DFT results

We ran SCC-DFTB (tight binding) on the (111) facet of fcc silver (d_slab = 21.1 Å) and found that its DOS near E_F (about ±0.2 eV) is 0.334 states/eV per atom. When 2H-tantalum disulfide is calculated with r2SCAN, the DOS near E_F (about ±0.2 eV) is 0.722 states/eV per atom. We ran PET-OMat-S+D3(BJ) (machine-learned potential) on a neutral Ga interstitial (Ga(i)) in GaAlP2 (P3m1) (supercell size: 36 atoms, reference: pure elements) and found that its E_form is 2.13 eV. When a neutral Al-site vacancy (V(Al)) (site 4 of 10) in Al10Sb5PAs4 (P1) (supercell of 40 atoms) is calculated with r²SCAN+rVV10, the calculated widest band gap in the vicinity of the Fermi level is 0.773 eV and the calculated HOMO-LUMO gap is 0.000 eV. We ran r2SCAN on the (100) surface of Mo2CSi (Pmn21) (6.0 Å film) and found that its WF is 4.48 eV. When the (10-11) surface of MgAl2 (P-3m1) (10.1 Å film) is calculated with PBEsol, the mean nearest-neighbour distance is 2.833 Å, the film thickness measured between the outermost atomic centers is 10.30 Å and the closest atom–atom distance is 2.739 Å. We ran Stillinger-Weber (force field) on Cd2STe (Pmn2_1) and found that its volume is 29.1 Å3/atom. We ran r2SCAN on the (001) facet of TaVO5 (P2_1/m) (d_slab = 12.4 Å) and found that its surface energy σ is 0.72 J/m^2. We ran SCC-DFTB+LJ (tight binding) on a neutral monovacancy (V(C)) (site 2 of 2) in graphite (carbon) (P6_3/mmc) (supercell of 36 atoms) (remark: doubtful: the moment doesn't fit the electron count, so bands are partly filled on this k-mesh) and found that its net μ_spin per cell is 1.634 Bohr magnetons and its maximum spin magnetic moment on a single atom is 0.389 Bohr magnetons. We ran r2SCAN on SnSi5C6 (P3m1) and found that its calculated widest band gap in the vicinity of the Fermi level is 1.046 eV and its calculated HOMO-LUMO gap is 1.046 eV. We ran LDA on a (110)-oriented film of titanium dioxide (thickness ≈ 10 Å) and found that its electron affinity (EA) is 6.51 eV. When BaSrHf2O6 (I-42m) is calculated with MACE-MPA-0+D3(BJ) (machine-learned potential), the enthalpy of formation is -3.62 eV per atom. When Sc2GaN3 (I4/mmm) is calculated with PBE, the calculated VBM–CBM gap is 0.43 eV. When the (010) facet of ScNbSiGe (Pmc2_1) (d_slab = 10.4 Å) is calculated with MACE-MPA-0 (machine-learned potential), the surface energy σ is 1.80 J/m^2. We ran PBE on the (001) facet of scandium aluminate (C2/m) (d_slab = 6.4 Å) and found that its mean nearest-neighbour distance is 1.934 Å, its film thickness measured between the outermost atomic centers is 4.198 Å and its closest atom–atom distance is 1.821 Å. When WC-type zirconium monotelluride is calculated with PBE, the lattice parameter a is 3.795 Å and the unit-cell parameter c is 3.890 Å. Experiment gives ZrTe (P-6m2) a = 3.763, c = 3.862 Å (diffraction). When Cs3SnPb2Br9 (P-3m1) is calculated with vdW-DF-C09, the enthalpy of formation is -1.74 eV per atom. We ran PBE on Y2Sc3Al3N8 (Pmm2) and found that its enthalpy of formation is -1.37 eV per atom. We ran PBE0@PBE on a nanosheet of WMoSTe3 (Pmc2_1) (layer number N = 1) and found that its calculated VBM–CBM gap is 2.31 eV. We ran r²SCAN+rVV10 on a sheet of Hf3ZrS2Se4Te2 (remark: doubtful: it includes the strain energy of another functional's geometry) and found that its enthalpy of formation is -1.42 eV per atom. When a neutral interstitial Li atom (Li(i)) in GeSiN2O (P2_1) (supercell size: 30 atoms, reference: pure elements) is calculated with PBEsol, the E_form is 0.40 eV. We ran PBEsol+D3 on K2BiSbO6 (R3) and found that its m_e* is 0.53 m₀. We ran PET-MAD-S 1.6 (machine-learned potential) on B2 TaMo and found that its θ_D from elastic constants is 307.4 K. When Fe3CoNi4B4 (Amm2) is calculated with PBEsol, the volume is 8.5 Å3/atom.